Calculated properties

| formula | space group | case | experiment | theory | remark | result |
|---|---|---|---|---|---|---|
| Sc2PbS4 | Pnma | - | - | DFT-PBEsol | - | electron effective mass 0.65 m0 |
| ordered ScGa0.5Al0.5O3 | P-6m2 | - | - | HSE03 | - | theoretical lowest direct band-gap energy E_dir 4.879 eV |
| Nb2O5 | Cmmm | +0.8% uniaxial strain along [100] | unstrained Nb2O5 (orthorhombic, Pbam): band gap 3.5 eV | HSE06@PBE | - | theoretical lowest direct band-gap energy E_dir 4.039 eV |
| ScSbSeTe2 | - | 2D sheet, +2% equibiaxial in-plane strain | - | DFT-HSE06 | doubtful | electron affinity 4.26 eV |
| SnLaSbTe4 | - | 2D sheet | - | PBEsol+SOC | doubtful | E_vac − E_VBM 5.96 eV |
| perovskite KMgF3 | Pm-3m | - | highest zone-centre phonon 456.7 cm⁻¹ (single crystal, infrared reflectivity at room temperature) | DFT-PBEsol | without LO-TO splitting | highest optical phonon frequency at Γ 469 cm⁻¹ |
| Pt4SSe5Te2 | P3m1 | - | - | DFT (LDA) | doubtful: it includes the strain energy of another functional's geometry | E_form -0.41 eV/atom |
| Sm4Fe3B5 | C2/m | - | - | DFT-PBE | - | volume per atom 16.7 A^3/atom |
| ordered Sn0.5Si0.25Ge0.25O2 | Imm2 | - | - | DFT-r2SCAN | - | E_form -2.05 eV/atom |
| LaScO3 | P3m1 | - | - | DFT (LDA) | - | electron effective mass 1.01 m0 |
| ordered Hf0.25Zr0.25Ti0.5N | Cm | - | - | PET-MAD-S 1.6 (machine-learned potential) | - | E_form -1.94 eV/atom |
| Li2Mg3As2Te | P4/mmm | on the lattice of Li2Mg3As2Se | - | DFT (LDA) | - | N(E) within ~0.2 eV of E_F 0.259 states/eV per atom |
| MgPb2Se2Te | Imm2 | -1.5% biaxial strain in the (010) plane | - | MACE-MPA-0 (machine-learned potential) | - | volume per atom 28.4 A^3/atom |
| high quartz (SiO2) | - | [0001] axis strained by +3%, remaining dimensions unchanged | - | DFT-PBEsol | doubtful | direction-averaged hole mass m_h (harmonic mean) 2.557 m0 |
| LaGa2 | P6/mmm | - | a = 4.313, c = 4.415 Å (diffraction) | DFT-PBEsol | - | ρ 6.675 g/cm^3; avg. NN distance r_NN 2.744 angstrom; a-axis lattice constant 4.274 angstrom; lattice parameter c 4.377 angstrom; average distance from the La site to its 12 nearest neighbors 3.298 angstrom |
| ZnGePAs | R3m | +2% biaxial strain in the (0001) plane, other dimensions held | - | DFT (LDA) | - | N(E) within ~0.2 eV of E_F 0.213 states/eV per atom; mean Fermi speed 4.463 10⁵ m/s; E_strain 9.132 meV atom⁻¹; ⟨σ_∥⟩ (tension positive) 3.335 GPa |
| Ge5C3 | Amm2 | - | - | DFT-HSE06 | - | theoretical electronic band gap 0.00 eV |
| BiInGa2O6 | P-3m1 | - | - | DFT-r2SCAN | doubtful: it includes the strain energy of another functional's geometry | E_form -1.76 eV/atom |
| 1T-SnSe2 | P-3m1 | +2.4% isotropic strain within the (0001) plane | unstrained SnSe2 (P-3m1): volume 25.64 Å³/atom (diffraction) | PET-OMAD-S+D3(BJ) (machine-learned potential) | doubtful: it relaxed to a cell whose proportions differ from the given one's by over 8% | volume per atom 23.5 A^3/atom |
| Fe3Co2Ni | P2/m | -1% isotropic strain within the (100) plane | - | DFT (LDA) | - | N(E) within ~0.4 eV of E_F 0.981 states/eV per atom; spin polarization P close to the Fermi level -63.81 %; max. atomic spin moment m_s 2.688 μB |
| ordered Hf0.5Ti0.5Ge | Cmmm | constrained to the HfTiSi2 lattice | - | DFT (LDA) | - | N(E) within ~0.2 eV of E_F 0.401 states/eV per atom |
| AgScOSe | Pmm2 | - | - | PBE+D3(BJ) | - | volume per atom 25.9 A^3/atom |
| Li3PS4 | I-42m | +0.75% isotropic strain within the (110) plane | - | PBE+D3(BJ) | doubtful | direction-averaged hole mass m_h (harmonic mean) 1.496 m0 |
| LuAlSe3 | C2/m | - | - | DFT-r2SCAN | - | theoretical electronic band gap 1.62 eV |
| TaCo2Ag | Fm-3m | - | - | PET-OMat-S (machine-learned potential) | - | E_form 0.11 eV/atom |
| h-BN | - | under +0.75% shear between [11-20] and [1-100] | - | rev-vdW-DF2 | - | avg. NN distance r_NN 1.446 angstrom; minimum distance from N to its nearest neighbors 1.446 angstrom; distance from N to its farthest first-shell neighbor 1.452 angstrom |
| Ru2Si | Pnma | - | - | PET-OMat-S (machine-learned potential) | - | volume per atom 13.2 A^3/atom |
| Ge2VBiS5 | P3m1 | - | - | rVV10 | - | ρ 4.799 g/cm^3; avg. NN distance r_NN 2.638 angstrom; a-axis lattice constant 3.847 angstrom; lattice parameter c 15.27 angstrom; average distance from the Bi site to its 6 nearest neighbors 2.872 angstrom |
| Ge3C2S2 | P3 | +1% biaxial strain in the (0001) plane | - | DFT (LDA) | - | N(E) within ~0.4 eV of E_F 0.176 states/eV per atom |
| rhombohedral perovskite AlLaO3 | - | - | volume 10.85 Å³/atom (diffraction) | PET-OMat-S (machine-learned potential) | - | volume per atom 11.1 A^3/atom |
| PdSi | Pm-3m | - | PdSi (Pnma): formation enthalpy -54 kJ/mol, or -0.28 eV/atom | DFT-PBE | - | E_form -0.25 eV/atom |
| ordered Ga0.5Al0.5N | P3m1 | +1.5% isotropic strain within the (0001) plane | - | PET-OMAD-S (machine-learned potential) | - | volume per atom 11.2 A^3/atom |